DFT results

At the vdW-DF-C09 level, orthorhombic La2BaO4 (space group Cmcm) (+1.5% axial strain along [100] at fixed cross-section) shows a mean electron effective mass of 0.75 electron masses.
According to SevenNet-0 (machine-learned potential), cubic Co7Ti (space group Fm-3m) ((001) plane strained biaxially by -2.25%, remaining dimensions unchanged) has an energy relative to the unstrained cell of 13.24 meV/atom and a mean in-plane stress, positive in tension of -8.813 GPa.
According to HSE06, Mg2AlBiO6 (space group R3) has a formation energy of -2.18 eV per atom.
At the r2SCAN+D3(BJ) level, H2CdF4 (space group C2/m) (remark: doubtful) shows a theoretical band gap of 5.15 eV.
At the SevenNet-0 (machine-learned potential) level, Mg2Cd3ZnS6 (space group P2/m) shows a formation energy of -0.78 eV per atom.
At the rev-vdW-DF2 level, B1 hafnium nitride shows an elastic constant C44 of 114.0 GPa, a Poisson's ratio (Hill average) of 0.261, a longitudinal speed of sound in a polycrystal of 5.937 km/s, a transverse speed of sound in a polycrystal of 3.378 km/s and an elastic Debye temperature of 496.4 K. When it is measured, the C44 is 150 GPa (295 K, neutron scattering), the Poisson's ratio is 0.25 (cubic) and the Debye temperature is 421 K (B1, calorimetric, computed per mole of metal atoms only, low-temperature specific heat).
At the r²SCAN level, trigonal RuTiBaO6 (space group P312) shows a volume of 14.7 Å³ per atom.
At the r2SCAN-L level, MgV2TaO6 (space group R3) shows a net magnetic moment of 0.50 μB per atom.
According to rVV10, monoclinic Pt2VTiSe8 (space group P2/m) has a density of states within about 0.4 eV of the Fermi level of 0.519 states/eV per atom, a spin polarisation near the Fermi level of 31.53 % and a largest spin moment on one atom of 1.333 μB.
At the PBEsol+SOC level, cubic PtCo7 (space group Fm-3m) (biaxial ε∥ = +2%, (001) plane) shows a density of states within about 0.2 eV of the Fermi level of 1.173 states/eV per atom, a largest spin moment on one atom of 1.766 μB and a largest orbital moment on one atom, in size of 0.073 μB.
According to CHGNet 0.3.0 (machine-learned potential), NiPtAu2Ag4 (space group Pm) (-3% biaxial strain in the (001) plane) has a volume of 16.4 Å³ per atom.
At the r²SCAN level, Sr2WTiO6 (space group C2/m) (-2.4% uniaxial strain along [100]) shows a volume of 12.3 Å³ per atom.
At the PET-OMat-S (machine-learned potential) level, rhombohedral Ti7Nb6 (space group R-3m) shows a shear modulus (Hill average) of 36.82 GPa, a Young's modulus (Hill average) of 100.8 GPa, an elastic constant C11 of 166.8 GPa, an elastic constant C12 of 78.66 GPa, an elastic constant C13 of 122.9 GPa and an elastic constant C33 of 211.5 GPa.
At the r²SCAN level, Mo3RuCN (space group Imm2) shows a volume of 12.0 Å³ per atom.
According to SG4, Ba3Ti2O7 (space group Imm2) has a mean electron effective mass of 0.78 electron masses.
At the r2SCAN+rVV10 level, V2MoS4Se2 (space group P-6m2) shows a density of 4.646 g/cm³, a mean distance to the nearest neighbour of 2.419 Å, a lattice constant a of 3.223 Å, a lattice constant c of 19.23 Å and a mean distance from the V site to its 6 nearest neighbours of 2.371 Å.